* B2 FeCo (space group Pm-3m): GGA-PBEsol enthalpy of formation -0.03 eV/atom
* cubic CaY intermetallic (space group Pm-3m, No. 221), uniaxial ε_[110] = -3%, ε_⊥ = 0: GGA-PBE (remark: without LO-TO splitting) highest optical phonon frequency at Γ 185 1/cm
* face-centered cubic Co: revPBE density of states within about 0.2 eV of the Fermi energy 1.163 states/eV per atom, Fermi-surface average of v_F 3.760 10⁵ m/s, electron spin polarization in an energy window around E_F -73.45 %, maximum atom-resolved spin moment 1.747 μB; vs expt.: Co (cubic close-packed (fcc), nanocrystalline, Fm-3m): ordered moment 1.8 μB (film, 21.6 nm, for Co, 300 K, SQUID magnetometry)
* orthorhombic cadmium mercury zinc sulfide CdHg2Zn2S5 (space group Imm2, No. 44): GGA-PBEsol enthalpy of formation -0.57 eV/atom
* hexagonal hafnium zirconium nitride HfZr2N3 (space group P-6m2, No. 187), (0001)-plane biaxial strain: +0.5%: PET-OMAD-S (machine-learned potential) atomic volume 11.7 Å³/atom
* hexagonal titanium tantalum niobium carbide Ti3TaNb2C6 (space group P-6m2, No. 187): r²SCAN computed band gap 0.00 eV
* CPH6F, isolated sheet: PBE+D3 (remark: doubtful) m_e* 0.95 m_e
* hexagonal yttrium aluminum nitride YAlN2 (space group P-6m2, No. 187): SevenNet-l3i5+D3(BJ) (machine-learned potential) atomic volume 13.9 Å³/atom
* Ba2Cu2PSb (space group P-6m2), +2% biaxial strain in the (0001) plane: GGA-PBEsol direction-averaged in-plane stress σ_ip (positive for tension) 1.937 GPa
* Co4InTl (space group P-6m2), at 6 GPa: LDA a-axis lattice constant 4.231 Å, unit cell dimension c 4.979 Å, ρ 11.94 g/cm3, mean NN distance 2.441 Å, minimum first-shell distance around Co 2.436 Å, largest Co–ligand distance in the first coordination shell 2.754 Å
* monoclinic Sn4S2SeTe (space group C2/m, No. 12), (100)-plane biaxial strain: +1%: GGA-PBEsol strain-induced change in total energy 1.000 meV/atom, direction-averaged in-plane stress σ_ip (positive for tension) 0.710 GPa
* tetragonal Hf2SnSiO8 (space group I-4m2, No. 119): MACE-MPA-0 (machine-learned potential) min. optical phonon freq. at Γ (imag. as negative) 57.09 1/cm
* cubic ZnCNi3 (space group Pm-3m, No. 221): MACE-MPA-0 (machine-learned potential) atomic volume 10.6 Å³/atom
* trigonal magnesium zinc oxide MgZnO2 (space group P3m1, No. 156), -3% [0001] uniaxial strain: GGA-PBEsol a-axis lattice constant 3.300 Å, unit cell dimension c 4.976 Å, ρ 4.306 g/cm3, mean NN distance 1.971 Å, minimum first-shell distance around O 1.964 Å, largest O–ligand distance in the first coordination shell 1.987 Å
* Li6ZnCl8 (space group Fm-3m): LDA (remark: doubtful) directionally averaged hole effective mass (harmonic mean) 1.341 m_e
* monoclinic gallium titanium oxide Ga2TiO5 (space group C2/c, No. 15), uniaxial ε_[010] = +1.6%, ε_⊥ = 0: PBE0 computed direct gap E_g,dir 4.822 eV